Simulation summary

DFT-PBEsol run on Sn3ZnO4, sheet (remark: doubtful) finished: electron affinity = 2.81 eV
PET-OMAD-S (machine-learned potential) run on Ti2InC MAX phase, +0.75% biaxial strain in the (11-20) plane finished: energy relative to the unstrained cell = 1.420 meV/atom, mean in-plane stress, positive in tension = 2.026 GPa
DFT-PBE run on D022 ZrAl3 (I4/mmm), on the lattice of ZrGa3 (remark: doubtful) finished: mean Fermi velocity = 6.345 10⁵ m/s
DFT-PBEsol run on MgCdZn2S4 (P3m1, No. 156), +0.5% biaxial strain in the (0001) plane finished: strain normal to the (0001) plane = -0.376 %
DFT-PBE run on TiMoN2 (P-3m1, No. 164), +1% uniaxial strain along [1-100] finished: volume = 10.0 Å³ per atom
DFT-PBE run on Cu3SSe2 (P3m1) finished: density of states within about 0.4 eV of the Fermi level = 0.353 states/eV per atom
DFT-PBE run on hexagonal close-packed Ru, at 2 GPa finished: density of states within about 0.2 eV of the Fermi level = 0.802 states/eV per atom, mean Fermi velocity = 6.761 10⁵ m/s
DFT-PBE run on TaVO4 (Cmmm, No. 65), spins alternating (110) planes finished: magnetic moment = 0.00 μB per atom
DFT-PBEsol run on Mn3Co6Ga2Si (P-3m1) finished: density = 8.618 g/cm³, mean distance to the nearest neighbour = 2.393 Å, lattice constant a = 3.964 Å, lattice constant c = 9.714 Å, mean distance from the Si site to its 8 nearest neighbours = 2.396 Å
DFT-PBE run on GeSiCSn (R3m, No. 160), -1% biaxial strain in the (0001) plane finished: density of states within about 0.2 eV of the Fermi level = 0.053 states/eV per atom, energy relative to the unstrained cell = 2.801 meV/atom, mean in-plane stress, positive in tension = -2.250 GPa
DFT (r2SCAN) run on CoAgCu2Al6 (P3m1), +1.6% uniaxial strain along [0001] finished: density of states within about 0.2 eV of the Fermi level = 0.194 states/eV per atom
HSE06@PBE run on MgSnS2, sheet, +1% uniaxial strain along a shortest lattice vector finished: theoretical band gap = 2.22 eV
DFT-PBE run on Cu6AlGa (Pmm2), at 10 GPa finished: theoretical band gap = 0.00 eV
PET-OMat-S (machine-learned potential) run on hexagonal La2O2S (remark: without LO-TO splitting) finished: highest zone-center phonon = 395 cm⁻¹
SevenNet-0 (machine-learned potential) run on ordered CaBr1.5I0.5 (P-6m2, No. 187) finished: shear modulus (Hill average) = 5.22 GPa, Young's modulus (Hill average) = 14.50 GPa, elastic constant C11 = 25.15 GPa, elastic constant C12 = 23.56 GPa, elastic constant C13 = 6.82 GPa, elastic constant C33 = 76.32 GPa
DFT-PBE run on Zr3GeO8 (Pmmm, No. 47) finished: hole mass (harmonic mean over directions) = 2.163 m_e, shear modulus (Hill average) = 91.29 GPa, Young's modulus (Hill average) = 236.4 GPa, Poisson's ratio (Hill average) = 0.295, longitudinal speed of sound in a polycrystal = 7.690 km/s
SevenNet-0 (machine-learned potential) run on Mo3TaCo12 (R-3m, No. 166) (remark: without LO-TO splitting) finished: highest zone-center phonon = 253 cm⁻¹
PET-OMat-S (machine-learned potential) run on WMo2CrN4 (P3m1) finished: formation energy = -0.42 eV per atom
DFT-PBEsol run on Ta2NbN3 (R32, No. 155), +1.6% biaxial strain in the (10-10) plane finished: lowest optical phonon at the zone centre (negative if imaginary) = 211.7 cm⁻¹
DFT-PBEsol run on Si2N2O (Cmc21), +2.4% biaxial strain in the (010) plane finished: lattice constant a = 9.145 Å, lattice constant b = 5.455 Å, lattice constant c = 4.984 Å, density = 2.676 g/cm³, mean distance to the nearest neighbour = 1.685 Å, shortest distance from O to its first shell of neighbours = 1.647 Å; vs experiment: Si2N2O (Cmc21): a = 8.872, b = 5.492, c = 4.849 Å (diffraction, on the paper's own axes); unstrained Si2N2O (orthorhombic, Cmc21): density 2.81 g/cm³ (theoretical density)
PBE+U run on EuRe2BSi (Cmcm, No. 63) finished: volume = 16.8 Å³ per atom
WC run on MgZn7O8 (Pm), -1.5% uniaxial strain along [001], other dimensions held finished: theoretical smallest direct gap = 1.093 eV
GW (G0W0 from LDA) run on B8 BeSe finished: theoretical band gap = 1.01 eV; vs experiment: BeSe (F-43m): band gap 4.2 eV
PW91 run on Ba2TiSnO6 (P4/mmm), +3% biaxial strain in the (110) plane finished: theoretical band gap = 1.44 eV